Q: What does r2SCAN meta-GGA give for Ir2SbAsTe2 (Pm)?
A: The volume is 22.0 Å³/atom.

Task: estimate the vdW-DF3-opt1 result for HgGaCl4 (mercury gallium chloride) (P-1).
Answer: volume 26.0 Å³/atom

Task: estimate the r2SCAN meta-GGA result for SnGe2SiTe8 (P-4).
Answer: volume 36.9 Å³/atom

Q: What does r2SCAN meta-GGA give for Bi2GeO5 (Cmc2_1) (+1% (001) biaxial strain)?
A: The computed smallest direct gap is 3.135 eV.
Experimentally, Bi2GeO5 (orthorhombic, Cmc21) has an optical gap of 3.35 eV (powder, nanostructure, from absorption edge near 370 nm, nanosheet microflowers, UV-vis diffuse reflectance).

Q: What does PET-OMAD-S (machine-learned potential) give for brownmillerite In2Sr2O5 (Ima2) (+1% uniaxial deformation along [001])?
A: The energy relative to the unstrained cell is 0.587 meV/atom and the uniaxial stress, positive in tension is 1.235 GPa.

Q: What does r2SCAN meta-GGA give for CdZnTe2 (cadmium zinc telluride) (P3m1)?
A: The volume is 31.8 Å³/atom.

Task: estimate the HSE06 hybrid DFT result for Li2TiO3 (lithium titanium oxide) (Imm2).
Answer: computed smallest direct gap 4.210 eV

Task: estimate the rev-vdW-DF2 result for CsK2LiCl4 (cesium potassium lithium chloride) (Cmmm).
Answer: mean electron effective mass 0.44 m_e

Task: estimate the DFT (PBEsol) result for MAX-phase GaNb2C (biaxially strained by +1.5% in the (0001) plane, cell otherwise fixed).
Answer: density of states within about 0.2 eV of the Fermi level 0.442 states/eV per atom, energy relative to the unstrained cell 8.373 meV/atom and mean in-plane stress, positive in tension 6.046 GPa

Task: estimate the r2SCAN meta-GGA result for NaSbTe2 (P4mm) (remark: doubtful: the gap is so narrow that the bands may be inverted).
Answer: mean electron effective mass 0.08 m_e

Task: estimate the MS1 result for TaNb2Si2 (tantalum niobium silicide) (P4/mbm).
Answer: volume 15.7 Å³/atom

Task: estimate the PBEsol+D3(BJ)+U result for C2CuN2S2 (P2_1/c).
Answer: largest spin moment on one atom 0.468 μB
Experimentally, C2CuN2S2 (P-1) has an ordered moment of 0.3 μB (for Cu, at 1.4 K, by neutron diffraction, on a powder).

Q: What does r2SCAN meta-GGA give for B3 BeS (+2% [001] uniaxial strain, lateral dimensions fixed) (remark: without LO-TO splitting)?
A: The highest zone-center phonon frequency is 541 cm-1.

Task: estimate the HSE12s result for LuCaSeS (R3m).
Answer: density of states within about 0.2 eV of the Fermi level 0.299 states/eV per atom and mean Fermi velocity 7.051 10⁵ m/s

Task: estimate the PET-MAD-S 1.6 (machine-learned potential) result for Ga4HgP4Se (R3m) (+0.75% (0001) biaxial strain).
Answer: volume 21.9 Å³/atom

Task: estimate the HISS result for In3GaAsBi3 (R3m).
Answer: computed band gap 0.00 eV